* Ca2MgAl6C6 (P-31m): r2SCAN E_f -0.3 eV/atom
* InBN2 (P-4m2): PBEsol volume per atom 10 Å³/atom
* rock-salt barium monoxide (Fm-3m): LAK calculated smallest valence-to-conduction band gap at the same k-point 2.424 eV; vs measured: smallest direct gap = 3.98 eV (NaCl type, single crystal, 2 K, direct gap at X point)
* Bi3SbNb4O16 (P1): r2SCAN volume per atom 14 Å³/atom
* CoSnF6 (R-3): QSGW calculated E_gap 7.4 eV
* O3-NaCoO2 (R-3m), +2% biaxial strain in the (0001) plane, other dimensions held: PBEsol (remark: doubtful) direction-averaged in-plane stress σip (positive for tension) 7.722 GPa
* YPtAl (P-62m): vdW-DF-C09 E_f -1.2 eV/atom
* ZnHg3SeTe3 (R3m): PBEsol isotropic shear modulus μ (Hill approximation) 15.27 GPa, modulus of elasticity (Hill average) 41.19 GPa, single-crystal elastic constant C11 69.16 GPa, single-crystal elastic constant C12 34.61 GPa, single-crystal elastic constant C13 30.93 GPa, single-crystal elastic constant C33 77.33 GPa
* La4Mg3Ga (R-3m), +3% uniaxial strain along [1-100], other dimensions held: MACE-MPA-0 (machine-learned potential) (remark: without LO-TO splitting) ω_max(Γ) 194 1/cm
* hafnium diantimonide (P4/nmm): HSE06 volume per atom 24 Å³/atom; vs measured: HfSb2 (Pnnm): volume = 24.00 Å³/atom (diffraction)
* Cd2Hg3Te5 (R3m), -2% biaxial strain in the (0001) plane: PBEsol calculated E_gap 0.0 eV
* H2AlI5 (P1): LDA E_f -0.7 eV/atom